First-principles data

When Sn3Zn3SeTe5 (P2/m) is calculated with r²SCAN, the atomic volume is 26.9 A^3/atom.
We ran PET-OMat-S (machine-learned potential) on Rb2FeF5 (P4/mmm) (-3% uniaxial strain along [001]) and found that its atomic volume is 20.0 A^3/atom. In experiments on unstrained Rb2FeF5 (Pnma), the volume is 16.48 Å³/atom (diffraction).
We ran SevenNet-0 (machine-learned potential) on ZrFe2Ge (Fm-3m) and found that its atomic volume is 13.9 A^3/atom.
When LaCr12 (I4/mmm) is calculated with r²SCAN, the atomic volume is 13.3 A^3/atom.
When VMn2GaO6 (R3) ((0001) biaxial strain, ε = +0.8%) is calculated with r²SCAN, the atomic volume is 10.2 A^3/atom.
When ZnHg3P8 (C2/m) ((100) biaxial strain, ε = -0.75%) is calculated with rVV10, the atomic volume is 21.7 A^3/atom.
When Hf7W6O30 (P3) is calculated with r²SCAN, the atomic volume is 13.7 A^3/atom.
We ran r²SCAN on TlAgMnSnI6 (R3) and found that its atomic volume is 38.1 A^3/atom.
When AlPt (P4/mmm) is calculated with SCAN+rVV10, the atomic volume is 13.9 A^3/atom.
When BaZnO2 (P3121) (+1% [0001] uniaxial strain) is calculated with GGA-PBEsol, the atomic volume is 16.6 A^3/atom. When unstrained BaZnO2 (P3121) is measured, the volume is 16.84 Å³/atom (diffraction).
We ran MEAM (force field) on FeCo2Ni (I-4m2) (+0.8% biaxial strain in the (001) plane) and found that its atomic volume is 11.4 A^3/atom.
We ran HSE on Hf2CAs (P63/mmc) ((0001) biaxial strain, ε = -1%) and found that its atomic volume is 15.6 A^3/atom.